Simulation summary

Sc2GaAlN4 (scandium gallium aluminum nitride) (P3m1) was studied in DFT-LDA, where its calculated direct gap Eg,dir equals 2.804 eV. Within DFT (PBEsol), CsCl-type RuSi is found to have an a-axis lattice constant of 2.909 Å, a ρ of 8.711 g/cc and an average nearest-neighbor distance of 2.519 Å. When it is measured, a = 2.913 Å (powder) and the density is 8.5 g/cm³ (β, B2). Sn3GeO4 (Cm) (at 4 GPa) was studied in HSE06@PBE, where its calculated direct gap Eg,dir equals 2.269 eV. SnSi3O8 (P1) (with the lattice vectors of Si3GeO8) was studied in DFT (r2SCAN), where its conduction-band effective mass equals 0.83 m_0. In3GaSe3S (P3m1) (-1.6% isotropic strain within the (0001) plane) was studied in PBE+D3(BJ), where its lattice strain Δd/d0 of the (0001) planes equals 1.141 %. SnSiO4 (Cmmm) (+1% isotropic strain within the (010) plane) was studied in SevenNet-l3i5 (machine-learned potential) (remark: without LO-TO splitting), where its highest-frequency Γ mode without LO–TO splitting equals 784 cm⁻¹. Within DFT (PBE), CaF2-type NiSi2 (uniaxial strain ∥ [001]: +2.4%) is found to have a cell volume per atom of 13.5 Å^3/atom. In experiments on unstrained NiSi2 (Fm-3m), the volume is 13.17 Å³/atom (diffraction). ScGaAlN3 (scandium gallium aluminum nitride) (Imm2) (+1% isotropic strain within the (001) plane) was studied in DFT-LDA, where its energy relative to the unstrained structure equals 2.935 meV per atom and its mean in-plane stress σ∥ (positive = tensile) equals 5.447 GPa.